At the HSE06 level, In2Ir3CoZr2 in C222, no. 21 ((010) biaxial strain, ε = +3%) shows a lowest q = 0 optical phonon frequency ν_opt (minus sign if imaginary) of 63.28 cm-1.
According to r2SCAN+D3(BJ)-ATM, LuCsS2O8 in P-3m1, no. 164 has a lowest q = 0 optical phonon frequency ν_opt (minus sign if imaginary) of -71.75 cm-1, an average electronic part of the relative permittivity of 2.364, a polarization-averaged long-wavelength refractive index of 1.538 and a double refraction (n_e − n_o) of -0.017.
According to PBEsol, PtAu2 in Immm, no. 71 (with the lattice vectors of Rh2Pt) has a near-Fermi-level density of states (DOS, window half-width ≈ 0.2 eV) of 0.345 states/eV per atom, a Fermi velocity averaged over the Fermi surface of 9.078 10⁵ m/s, a direction-averaged Drude plasma frequency of 7.770 eV and a directionally averaged resistivity–mean free path product of 8.276 10⁻¹⁶ Ω m².
At the WC level, NaAg3Cl3Br in P4/mmm shows an electron band mass of 0.25 m0.
At the MACE-MPA-0 (machine-learned potential) level, HfCa6Se7S in I4mm, no. 107 shows a S-wave velocity of the polycrystalline material of 2.658 km/s and a Debye temperature from elastic wave velocities of 290.6 K.
At the MS2 level, Rh2Ir2RuCuW2 in C222, no. 21 shows a theoretical bandgap energy of 0.00 eV.
According to LDA, ZnPtScMg in F-43m, no. 216 has an elastic constant C44 of 72.18 GPa, an isotropic Poisson ratio (VRH) of 0.332, a polycrystalline longitudinal elastic wave velocity v_l of 4.552 km/s, a S-wave velocity of the polycrystalline material of 2.284 km/s and a Debye temperature from elastic wave velocities of 301.7 K.
According to OFR2, Rh7V in Fm-3m, no. 225 has a ΔH_f of -0.19 eV per atom.
According to PBEsol, copper(I) tetracyanoborate in P-43m, no. 215 (under biaxial strain of +2.4% in the (111) plane, other dimensions fixed) has a lowest q = 0 optical phonon frequency ν_opt (minus sign if imaginary) of 111.1 cm-1, an average electronic part of the relative permittivity of 3.151, a polarization-averaged long-wavelength refractive index of 1.775 and a double refraction (n_e − n_o) of -0.010.
At the PBEsol level, L21 SnPd2Hf ((001) biaxial strain, ε = +1.6%) (remark: without LO-TO splitting) shows a maximum zone-center phonon frequency (no LO-TO splitting) of 156 cm-1.
According to LDA, ZnIr2Hf in P4/mmm, no. 123 has a volume per atom of 14.8 A^3/atom.
According to LDA, AlGaAg2Sr in Imm2, no. 44 has a near-Fermi-level density of states (DOS, window half-width ≈ 0.2 eV) of 0.526 states/eV per atom.
At the r²SCAN level, ScSr2O3Cl in P4/nmm, no. 129 (-3% strain applied along the [110] axis) shows a static ε_r of 21.4.
Experiment gives unstrained AgGaO2 (R-3m) an optical gap of 2.4 eV (powder, optical onset). According to r²SCAN, silver gallate in I-42d, no. 122 (-2.4% strain applied along the [110] axis) has a theoretical bandgap energy of 0.43 eV.
At the PBEsol level, Ga2In2P3Sb in R3m, no. 160 shows an elastic constant C33 of 128.8 GPa, an elastic constant C44 of 30.92 GPa, an isotropic Poisson ratio (VRH) of 0.277, a theoretical Vickers hardness (H_v, empirical model) of 5.145 GPa, a polycrystalline longitudinal elastic wave velocity v_l of 4.755 km/s and a S-wave velocity of the polycrystalline material of 2.642 km/s.
According to OFR2, disilicon dinitride oxide in Cmc21, no. 36 ((100) biaxial strain, ε = +0.8%) has a theoretical bandgap energy of 4.89 eV.
According to LDA, delta-Al3Pd2 (at p = 1.5 GPa) has a volume per atom of 15.2 A^3/atom.
According to PBEsol, PbSnGe7Si in Cm, no. 8 has a near-Fermi-level density of states (DOS, window half-width ≈ 0.4 eV) of 0.099 states/eV per atom, a highest Gamma-point phonon wavenumber of the calculated cell of 366.0 cm-1 and a Sn2Ge7Si–Pb2Ge7Si mixing energy (Cm endmembers as reference) of 1.744 meV atom⁻¹.
At the r²SCAN level, CaLaNiCu in Amm2 (remark: without LO-TO splitting) shows a maximum zone-center phonon frequency (no LO-TO splitting) of 178 cm-1.
According to r²SCAN, GaAlRu3W in I4/mmm, no. 139 has a ΔH_f of -0.40 eV per atom.
At the HSE06 level, WSnCu6Se4S4 in Imm2, no. 44 shows a maximum distance from W to its first-shell neighbors of 2.845 angstrom.
According to HSE06, TiAu5 in P-62m has a modulus of rigidity (Hill average) of 39.46 GPa, a VRH-averaged elastic modulus E of 109.1 GPa, an elastic constant C11 of 233.0 GPa, an elastic constant C12 of 151.3 GPa, an elastic constant C13 of 103.8 GPa and an elastic constant C33 of 216.2 GPa.
According to r²SCAN, half-Heusler BiPdSc in F-43m, no. 216 has a polycrystalline longitudinal elastic wave velocity v_l of 4.142 km/s, a S-wave velocity of the polycrystalline material of 2.156 km/s and a Debye temperature from elastic wave velocities of 253.8 K.
At the PBEsol+DMFT level, Sn3RuLa in I4mm, no. 107 shows a long-time d-shell moment in the paramagnet (maximum over sites) of 0.067 μ_B, a maximum instantaneous local moment of a d shell of 1.424 μ_B and a quasiparticle mass enhancement 1/Z of 1.071.
According to r²SCAN, Si7C in P-4m2 (-0.5% biaxial strain in the (001) plane) has a ΔE vs. the undeformed cell of 0.572 meV atom⁻¹ and an avg. in-plane stress (+ = tension) of -1.059 GPa.
According to HSE06, Li2Cs2SeTe in P4mm, no. 99 has a theoretical minimum vertical band gap of 3.179 eV and a reciprocal of the direction-averaged inverse hole effective mass of 0.855 m0.
At the r²SCAN level, Nb4Ti2N3 in Cm, no. 8 shows a ΔH_f of -1.21 eV per atom.
At the HSE06 level, NiHfP in P-6m2, no. 187 ((0001) biaxial strain, ε = -2.4%) shows a volume per atom of 13.9 A^3/atom.
According to r²SCAN, Ag2CaBaTe2F2 in P4mm, no. 99 (at p = 2 GPa) has a static ε_r of 14.0.
According to r2SCAN+D3(BJ), TiCsFrCl6 in F-43m, no. 216 has a static ε_r of 5.8.
At the HISS+SOC level, In2S2Se in Cc, no. 9 shows a volume per atom of 28.0 A^3/atom.
At the r²SCAN level, CoYK2O4 in Pm, no. 6 shows a highest Gamma-point phonon wavenumber of the calculated cell of 617.4 cm-1 and a largest local spin magnetic moment μ_spin of 2.897 μ_B.